First-principles data

Q: What does DFT (LDA) give for trigonal Pd2Cu2InSnBi2 (space group P3m1, no. 156) (under +2.25% shear between [1-100] and [0001])?
A: The electronic density of states near the Fermi level (within about 0.2 eV) is 0.347 states/eV per atom, the E(ε) − E(0) is 1.714 meV atom⁻¹ and the σ_shear is 1.223 GPa.

Q: What does LAK give for rhombohedral VTaCSi (space group R3m, no. 160) (uniaxial strain ∥ [0001]: -2%)?
A: The electronic density of states near the Fermi level (within about 0.2 eV) is 0.828 states/eV per atom and the mean magnitude of the group velocity on the Fermi surface is 3.779 10⁵ m/s.

Task: estimate the PBE+D3 result for Li2AuP (space group Cmcm).
Answer: lowest zone-center optical phonon frequency (negative if imaginary) -65.59 cm⁻¹

Q: What does DFT-PBEsol give for w-boron nitride (space group P63mc, no. 186) ((11-20) plane strained biaxially by +0.8%)?
A: The static dielectric constant is 6.9.
As measured, unstrained BN (phase not stated) has a static permittivity of 4.2 (ceramic, at 60 Hz).

Task: estimate the HSE06@PBE result for hexagonal tin monocarbide (space group P63mc, no. 186) (pressure: 8 GPa).
Answer: calculated E_g 2.05 eV

Q: What does DFT-r2SCAN give for a sheet of MgPbO2 (remark: doubtful)?
A: The ionization energy is 4.99 eV.

Task: estimate the PBE+D3 result for monoclinic Al8P7As (space group Cm, no. 8).
Answer: calculated E_g 0.60 eV

Task: estimate the PET-OMAD-S+D3(BJ) (machine-learned potential) result for GeSn2N4 (space group P21/m) (remark: without LO-TO splitting).
Answer: ω_max(Γ) 843 cm⁻¹

Q: What does rev-vdW-DF2 give for orthorhombic Sn6SSe5 (space group Amm2, no. 38) ((001) plane strained biaxially by -2%)?
A: The distance from tin to the furthest atom in its first coordination sphere is 2.989 Å and the (001) out-of-plane strain is 0.703 %.

Q: What does PBEsol+D3 give for trigonal Tl2Al2SSe3 (space group P3m1, no. 156) (uniaxial strain ∥ [1-100]: -2.4%)?
A: The hole effective mass (harmonic mean over directions) is 0.367 m_e.

Q: What does revPBE give for chalcopyrite magnesium silicon nitride (space group I-42d, no. 122) (uniaxial strain ∥ [001]: -0.5%)?
A: The calculated E_g is 3.51 eV.
Experiment gives unstrained MgSiN2 (Pna21) a band gap of 5.6 eV (X-ray emission and absorption).

Task: estimate the Stillinger-Weber (force field) result for CdHgSSe (space group R3m).
Answer: bulk elastic modulus 57 GPa

Task: estimate the r²SCAN+rVV10 result for monoclinic palladous chloride (space group C2/m, no. 12).
Answer: volume per atom 22.8 A^3/atom
In experiments on PdCl2 (Pnnm), the volume is 23.33 Å³/atom (diffraction).

Task: estimate the revPBE+D3(BJ) result for monoclinic potassium nitrite (space group Cm, no. 8).
Answer: volume per atom 19.5 A^3/atom
Measurements on it find a volume of 18.41 Å³/atom (diffraction).

Task: estimate the DFT-PBE result for a sheet of TiSeTe.
Answer: nearest-neighbor distance averaged over all atoms 2.649 Å, thickness d from the bottommost to the topmost atom 3.386 Å, lattice parameter along the a axis 3.620 Å and Ti-site bond length averaged over the 6 nearest neighbours 2.695 Å

Q: What does PET-OMAD-S (machine-learned potential) give for hexagonal Hf3Al3C5 (space group P63/mmc, no. 194) ((0001) plane strained biaxially by -0.5%)?
A: The volume per atom is 11.7 A^3/atom.

Task: estimate the vdW-DF-cx result for hexagonal dirubidium telluride (space group P63/mmc, no. 194) (pressure: 6 GPa).
Answer: hole effective mass (harmonic mean over directions) 0.358 m_e

Task: estimate the RPBE result for an atomically thin sheet of tin(II) oxide (uniaxially strained in-plane by +2.4%, normal to a shortest lattice vector, remaining dimensions unchanged).
Answer: CBM depth below vacuum 2.37 eV

Q: What does DFT-r2SCAN give for trigonal Mg3Zn3S5Te (space group P3m1, no. 156)?
A: The hole effective mass (harmonic mean over directions) is 0.331 m_e.

Task: estimate the DFT-r2SCAN result for trigonal In2Al4As4BiP (space group P3m1, no. 156) (pressure: 1.5 GPa).
Answer: volume per atom 24.9 A^3/atom

Q: What does DFT-PBEsol give for tetragonal Sr2ZrTiO6 (space group P4/mmm, no. 123)?
A: The lattice parameter along the a axis is 4.036 Å, the c is 8.002 Å, the crystallographic density D_x is 5.228 g cm⁻³ and the nearest-neighbor distance averaged over all atoms is 2.134 Å.

Q: What does DFT-PBE give for Ta2Mo3Co3 (space group Amm2)?
A: The electronic density of states near the Fermi level (within about 0.2 eV) is 1.271 states/eV per atom.

Task: estimate the DFT-PBEsol result for orthorhombic perovskite barium metatitanate ((001) plane strained biaxially by -0.8%).
Answer: lowest zone-center optical phonon frequency (negative if imaginary) 97.09 cm⁻¹, relative permittivity ε_r (electronic contribution, averaged over directions) 6.045 and n_avg (long-wavelength limit, mean over directions) 2.459
In the lab, unstrained BaTiO3 (P4mm) shows an electronic permittivity of 5.8 (square of refractive index). In the lab, unstrained BaTiO3 (orthorhombic, Amm2) shows a refractive index of 2.395 (at 589 nm, least principal value).

Task: estimate the DFT-PBEsol result for CaCd2ZnO4 (space group Amm2).
Answer: ΔH_f -1.57 eV atom⁻¹